First-principles data

Within MACE-MPA-0 (machine-learned potential), ordered PbS0.25Se0.5Te0.25 (Cm, #8) (biaxial ε∥ = -1.5%, (100) plane) is found to have a volume of 30.3 Å^3/atom.
TiSn2Si3O12 (P2, #3) was studied in PBEsol, where its shortest Ti–neighbor distance in the first coordination shell equals 1.796 angstrom and its maximum first-shell bond length around titanium equals 1.806 angstrom.
Within MACE-MPA-0 (machine-learned potential), ordered Na0.5Li0.5TaO3 (R3, #146) (remark: without LO-TO splitting) is found to have an ω_max(Γ) of 917 1/cm.
InAlS3 (R3c) (-1% biaxial strain in the (0001) plane) was studied in SevenNet-0 (machine-learned potential), where its strain energy per atom equals 2.031 meV per atom and its mean in-plane normal stress in the tension-positive convention equals -1.657 GPa.
Within r2SCAN, B3PAs2 (Imm2, #44) (biaxial ε∥ = +2.4%, (100) plane) is found to have a lattice parameter a of 3.306 angstrom, a b-axis lattice constant of 10.21 angstrom, a lattice parameter c of 4.815 angstrom, a density of 4.358 g cm⁻³, an average distance from each atom to its closest neighbor of 2.024 angstrom and a shortest As–neighbor distance in the first coordination shell of 2.074 angstrom.
Within LDA, ordered Ta0.5Nb0.5C (R-3m, #166) is found to have a volume of 10.7 Å^3/atom.
Within LDA, ordered In2Hf0.5Zr0.5SiO7 (Cm, #8) is found to have a density of 5.802 g cm⁻³, an average distance from each atom to its closest neighbor of 1.822 angstrom, a lattice parameter a of 11.15 angstrom, a b-axis lattice constant of 8.652 angstrom, a lattice parameter c of 6.574 angstrom and a conventional-cell β of 114.4 °.
Within SevenNet-l3i5 (machine-learned potential), ordered InP0.5As0.5 (P-4m2, #115) (under an applied pressure of 4 GPa) (remark: without LO-TO splitting) is found to have an ω_max(Γ) of 330 1/cm.
Within PBEsol, GaAlO3 (R3m, #160) (remark: doubtful: it includes the strain energy of another functional's geometry) is found to have an E_form of -2.46 eV per atom.
Within PBE, PIN (Amm2, #38) (biaxial ε∥ = -2%, (100) plane) is found to have a maximum first-shell bond length around oxygen of 2.634 angstrom and a (100) out-of-plane strain of 1.513 %.
Within PBE, antifluorite dilithium telluride (Fm-3m, #225) (under an applied pressure of 6 GPa) is found to have a calculated Eg of 2.21 eV.
Sn6SSe2Te3 (C2, #5) was studied in PBE, where its density equals 5.883 g cm⁻³, its average distance from each atom to its closest neighbor equals 2.909 angstrom, its lattice parameter a equals 7.571 angstrom, its lattice parameter c equals 7.588 angstrom, its conventional-cell β equals 109.9 ° and its mean Sn-site bond distance (CN = 6) equals 3.124 angstrom.
ordered ReS0.75Se0.5Te0.75 (P3m1, #156) was studied in LDA (VWN), where its DOS near EF (about ±0.4 eV) equals 0.763 states/eV per atom.
Within r²SCAN+D3(BJ), ordered Sb2S1.5Te1.5 (C2/m, #12) (biaxial ε∥ = -1%, (001) plane) is found to have a maximum first-shell bond length around tellurium of 3.084 angstrom and a (001) out-of-plane strain of 0.648 %.
A 2D form of ordered AlTe0.25Se0.5S0.25 (uniaxial strain of +4% in the sheet plane, transverse to the shortest primitive vector) was studied in PBEsol+D3, where its directional harmonic mean hole mass ⟨1/mh*⟩⁻¹ equals 0.229 m_e, its strain energy per atom equals 9.354 meV per atom and its uniaxial membrane stress (negative in compression) equals 2.528 N/m.
rutile TiO2 (P42/mnm) (-1.2% biaxial strain in the (100) plane) was studied in PET-OMAD-S (machine-learned potential), where its volume equals 10.2 Å^3/atom. Measurements on unstrained TiO2 (P42/mnm) find a volume of 10.38 Å³/atom (diffraction).
HfTi5C3N3 (Cm, #8) was studied in r2SCAN, where its lattice parameter a equals 13.40 angstrom, its b-axis lattice constant equals 3.065 angstrom, its lattice parameter c equals 6.143 angstrom, its density equals 6.703 g cm⁻³, its average distance from each atom to its closest neighbor equals 2.124 angstrom and its conventional-cell β equals 103.2 °.
Within SevenNet-l3i5 (machine-learned potential), CuGaOS (P3m1, #156) is found to have an E_form of -0.70 eV per atom.
Within PBE, a 2D form of NbSeTe (isotropic in-plane strain of +1%) is found to have a DOS near EF (about ±0.2 eV) of 0.931 states/eV per atom.
Ca3Hf3Cd2C2 (P-4m2, #115) (biaxial ε∥ = +3%, (001) plane) was studied in PBEsol, where its volume equals 21.5 Å^3/atom.
boron nitride (P-6m2, #187) was studied in PET-MAD-S 1.6 (machine-learned potential) (remark: doubtful: it includes the strain energy of another functional's geometry), where its E_form equals -1.41 eV per atom. Experimentally, BN (hexagonal (h-BN), P63/mmc) has a formation enthalpy of -250.91 kJ/mol, or -1.3003 eV/atom (298 K).
Sc3BBi (Pm-3m, #221) was studied in PBEsol (remark: doubtful: differences from other cells or methods may come from unequal k-meshes, smearings or other settings), where its polycrystalline P-wave velocity equals 5.408 km s⁻¹, its isotropic aggregate VS equals 3.357 km s⁻¹ and its Debye temperature ΘD from the average sound velocity equals 407.1 K.
ordered Ta5Ge2.5Si0.5 (Fmm2, #42) (biaxial ε∥ = -1.2%, (001) plane) was studied in PBEsol, where its lattice parameter a equals 9.205 angstrom, its b-axis lattice constant equals 11.79 angstrom, its lattice parameter c equals 9.398 angstrom, its density equals 14.33 g cm⁻³, its average distance from each atom to its closest neighbor equals 2.588 angstrom and its shortest Ge–neighbor distance in the first coordination shell equals 2.507 angstrom.
CaLaRu2O6 (Fm-3m) was studied in PBE, where its net magnetization equals 0.28 μB per atom.
InBNP (P3m1) was studied in PBE+D3, where its E_form equals -0.18 eV per atom.
Ge2Sb2Se5 (Cm, #8) (biaxial ε∥ = -0.8%, (010) plane) was studied in r2SCAN (remark: doubtful: the gap is so narrow that the bands may be crossed or inverted), where its calculated lowest direct bandgap equals 0.273 eV.
Within MACE-MPA-0 (machine-learned potential), C40 TaSi2 (P6422) is found to have an E_form of -0.49 eV per atom. Experiment gives it a formation enthalpy of -119 kJ/mol (298 K).
Within PBEsol+D3(BJ), ordered GaTe0.5Se0.5 (R3m, #160) (under an applied pressure of 3 GPa) is found to have a volume of 24.5 Å^3/atom.
Within rev-vdW-DF2, 1T-hafnium disulphide is found to have a volume of 22.0 Å^3/atom.
Within r2SCAN, NiMo2 (I4/mmm, #139) (using the TiMo2 cell parameters) (remark: doubtful) is found to have a mean magnitude of the group velocity on the Fermi surface of 2.046 10⁵ m/s.
TaWCN (R3m) (+3% uniaxial strain along [0001]) was studied in PET-MAD-S 1.6 (machine-learned potential), where its volume equals 10.9 Å^3/atom.
ordered Ta0.5Nb0.5As0.5P0.5 (Pmm2, #25) (-0.8% [010] uniaxial strain) was studied in PET-OMAD-S (machine-learned potential), where its volume equals 16.3 Å^3/atom.